First-principles data

Formula  Symmetry  System  Method  Remark  Result  experiment
ScAsTe  P4/nmm  -  r2SCAN+rVV10  -  V/N 22.0 Å3/atom  -
Ba2CdTe3  Pnma  gap: HSE06, wavelength: 589, thickness: 500  r2SCAN+rVV10  -  calculated Kane energy at the minimum direct band gap 0.00 eV  -
rhombohedral Sb2Te3  R-3m  -  QSGW  -  Eg^dir (QSGW) 0.50 eV  -
PtVTe5  Cmcm  no spin  r2SCAN+rVV10  -  E_f -0.31 eV per atom  -
K2Co3V2O8(OH)2(100) surface  C2/m  -  r2SCAN+U  -  H2O adsorption energy (ΔE_ads) at a cationic metal or metalloid center -1.02 eV; NH3 adsorption energy (ΔE_ads) at a cationic metal or metalloid center -0.75 eV; E_ads(H2O) − E_ads(NH3) on a metal or metalloid ion -0.27 eV  -
Pb5Zr3Ti2O15  Cm  -  HSE06  -  V/N 13.8 Å3/atom  -
NbSb3O7(021) surface  C222_1  -  r2SCAN  perhaps lowered by a distortion  surface energy γ 0.05 J/m²  -
delafossite PrCuO2  -  -  r2SCAN  4f moments left out  magnetic moment per atom 0.00 μB per atom  -
T2-MgAl2C2  P-3m1  -  evGW0 from r2SCAN  -  minimum direct band gap (evGW0) 4.19 eV  -
HgIn2Se3  Pmma  -  r2SCAN+rVV10  -  density 5.93 g/cm^3; formation energy with respect to competing phases 147 meV atom⁻¹; crystal binding energy relative to isolated atoms 2.76 eV per atom  -
t-LaVO4  -  -  G₀W₀@r2SCAN (with r2SCAN's spin-orbit coupling added)  -  calculated G0W0+SOC direct band gap 5.26 eV; calculated offset of the smallest direct gap above the band gap in G0W0 with SOC 0.05 eV  -
MgHg2Cd2Se5  I-4m2  -  the study of doping limits (r2SCAN+rVV10, against HSE06's band edges)  -  n-type doping limit below the CBM -0.47 eV  -
ZrAgIn  F-43m  -  r2SCAN  -  calculated Eg 0.12 eV  -
HgBeTe2(110) surface  I-42d  -  HSE06, as a correction to r2SCAN+rVV10  -  HSE06 depth of the valence band maximum below the vacuum level 5.46 eV; electron affinity χ of the lowest-energy surface calculated with HSE06 3.55 eV  -
Y2In3(210) surface  P4/mbm  -  r2SCAN  -  surface energy γ 0.99 J/m²  -
Ag16ScAl15Se8S24(110) surface  P1  -  r2SCAN  -  surface energy γ 0.57 J/m²  -
trirutile-type NiTa2O6  -  neutral missing O atom  r2SCAN  -  vacancy-induced change in total magnetic moment 2 μ_B  -
CuGa2AsTe2  I-4m2  (100) surface, against: water  r2SCAN+rVV10  -  ionisation potential from a semi-local functional 4.52 eV; electron affinity χ from a semilocal functional 3.96 eV  -
KCdZn2(BO3)2F  P-31c  -  r2SCAN  -  V/N 12.7 Å3/atom  volume 12.81 Å³/atom (295 K, diffraction)
Mn11Pd21  P4/mmm  -  r2SCAN  -  shear modulus 60 GPa; elastic modulus 158 GPa  -
Rb2Cd2O3  P2_1/c  -  r2SCAN  -  bulk modulus B 57 GPa  -
SrAl2Te4  P4/nbm  -  derived from HSE06, and from the study of doping limits (r2SCAN, against HSE06's band edges)  -  separation of the n-type and p-type Fermi-level pinning energies 1.90 eV  -
Ca2Ir  I4/mcm  -  r2SCAN  -  density 5.99 g/cm^3; formation energy with respect to competing phases 53 meV atom⁻¹; crystal binding energy relative to isolated atoms 4.08 eV per atom; Fermi-level density of states 0.53 per eV per atom  -
AgInGeS4  I-4  -  r2SCAN+rVV10  -  density 4.37 g/cm^3; formation energy with respect to competing phases 18 meV atom⁻¹; crystal binding energy relative to isolated atoms 3.65 eV per atom  -